formula  symmetry  system  theory  remark  result  expt.
ReO3-type O3W  -  -  GW (G0W0@LDA)  -  calculated direct gap Eg,dir 2.373 eV  O3W (P21/c): smallest direct gap = 3.5 eV (direct optical gap, photoelectrochemical)
HfS2  Pa-3, no. 205  -  GGA-PBE  -  minimum optical phonon frequency ω_min at the Γ point (imaginary modes negative) -73.66 1/cm  -
AlGa2N3  Cmc21  +2.4% uniaxial strain along [010]  WC  -  V/N 11 Å³ per atom  -
ordered Hf0.5Zr0.5O2  P-4m2, no. 115  -  GGA-PBE  doubtful  hole conductivity effective mass (directional harmonic mean) 1.303 m_e  -
C2Se2Zn  Pc, no. 7  -  GGA-PBEsol  -  D_calc 5.438 g/cm3; average nearest-neighbour interatomic distance 1.814 Å; unit-cell parameter a 5.253 Å; b lattice parameter 4.405 Å; lattice constant c 6.842 Å; lattice angle β of the conventional cell 107.4 degrees  -
Hf2S3Te  P3m1  -  DFT-LDA  -  electronic DOS in a window of about ±0.2 eV centered on the Fermi energy 0.391 states/eV per atom  -
Sn3SSe5  P3m1  -  r²SCAN  -  calculated direct gap Eg,dir 1.086 eV  Sn3SSe5 (alloy, P-3m1): optical gap = 1.41 eV (300 K, piezoreflectance)
NbRuB  P-62m  -  r²SCAN  -  electronic DOS in a window of about ±0.2 eV centered on the Fermi energy 0.614 states/eV per atom  -
AuBr2Na  R-3m, no. 166  at 0.5 GPa  PET-OMat-S (machine-learned potential)  -  V/N 26 Å³ per atom  -
BaCOSn  P3m1, no. 156  -  GGA-PBEsol  -  V/N 20 Å³ per atom  -
Mg2O3Zn  P-3m1, no. 164  -1.6% uniaxial strain along [0001]  rigid-ion Morse (force field)  -  elastic strain energy 2.051 meV/atom; uniaxial stress (tension positive) -4.345 GPa  -
TaW6  Fmmm, no. 69  +2% biaxial strain in the (010) plane, other dimensions held  GGA-PBEsol  -  calculated E_gap 0.0 eV  -
Mg2SSe5Zn4  P3m1, no. 156  +1.6% biaxial strain in the (0001) plane  HSE06@PBE  -  calculated E_gap 2.4 eV  -
ordered Hf0.5Ti0.5SiO4  P2, no. 3  -  r²SCAN  -  E_form -3.1 eV atom⁻¹  -
In3GaAs2Bi2  R3m  -  DFT-LDA  without LO-TO splitting  highest optical phonon frequency at Γ 215 1/cm  -
BPS4  I222, no. 23  +3.6% biaxial strain in the (001) plane, other dimensions held  r²SCAN+D3(BJ)  -  minimum optical phonon frequency ω_min at the Γ point (imaginary modes negative) 71.32 1/cm  -
CHfNNb  P4/mmm, no. 123  -  rev-vdW-DF2  doubtful: it includes the strain energy of another functional's geometry  E_form -1.3 eV atom⁻¹  -
F2Na5P  P4/mmm, no. 123  -  PBE+D3(BJ)  -  V/N 20 Å³ per atom  -
B1 CNb  -  at 4.5 GPa  optB88-vdW  without LO-TO splitting  highest optical phonon frequency at Γ 535 1/cm  CNb (Fm-3m) at ambient pressure: zone-centre TO phonon = 17 THz, or 567 cm⁻¹ (zone-centre optical mode, TO and LO not distinguished)
ordered Cd0.5Hg0.5S0.5Te0.5  R3m, no. 160  -  DFT-LDA  without LO-TO splitting  highest optical phonon frequency at Γ 280 1/cm  -
Sn  P4_32_12, no. 96  -  PET-OMat-S (machine-learned potential)  -  V/N 32 Å³ per atom  Sn (I41/amd): volume = 27.06 Å³/atom (298 K, diffraction)
rutile MgF2  P42/mnm  -3.6% biaxial strain in the (001) plane  HSE06@PBE  -  calculated direct gap Eg,dir 9.577 eV  unstrained MgF2 (P42/mnm): optical gap = 11.8 eV (single crystal)
Ge3O8Ti  Pmmm, no. 47  -  GGA-PBE  -  V/N 10 Å³ per atom  -
ordered Zr0.5Ti0.5Si  Pmn2_1, no. 31  -3% uniaxial strain along [100]  PET-OMat-S (machine-learned potential)  -  elastic strain energy 7.629 meV/atom; uniaxial stress (tension positive) -5.124 GPa  -
HfN  P6_3/mmc, no. 194  -1.6% uniaxial strain along [0001]  GGA-PBE  -  electronic DOS in a window of about ±0.2 eV centered on the Fermi energy 0.245 states/eV per atom; elastic strain energy 4.984 meV/atom; uniaxial stress (tension positive) -8.420 GPa  -
C2NbSi  P6_3mc, no. 186  -  GGA-PBEsol  -  electronic DOS in a window of about ±0.2 eV centered on the Fermi energy 0.428 states/eV per atom  -
BO4V  I-4, no. 82  at 4 GPa  GGA-PBE  -  V/N 13 Å³ per atom  -
BaHfO6PbZr  Pmmm, no. 47  -2% uniaxial strain along [010]  r²SCAN  doubtful  hole conductivity effective mass (directional harmonic mean) 0.572 m_e  -
AlLaO3  Imma, no. 74  +3.6% biaxial strain in the (001) plane  HSE06@PBE  -  calculated E_gap 5.4 eV  unstrained AlLaO3 (R-3c): band gap = 5.6 eV (single crystal, optical measurement)
CsLaAl2Ge2  Pmm2  +1.2% biaxial strain in the (001) plane  GGA-PBE  -  V/N 28 Å³ per atom  -
SnSi2O6  C222  +0.8% biaxial strain in the (001) plane  GGA-PBEsol  -  unit-cell parameter a 5.258 Å; b lattice parameter 9.630 Å; lattice constant c 5.810 Å; D_calc 3.057 g/cm3; average nearest-neighbour interatomic distance 1.656 Å; distance from tin to the closest atom in its first coordination shell 1.929 Å  -
ordered Ga0.6Al0.4Sb  I-4m2, no. 119  -  LAK  -  me* 0.06 m_e  -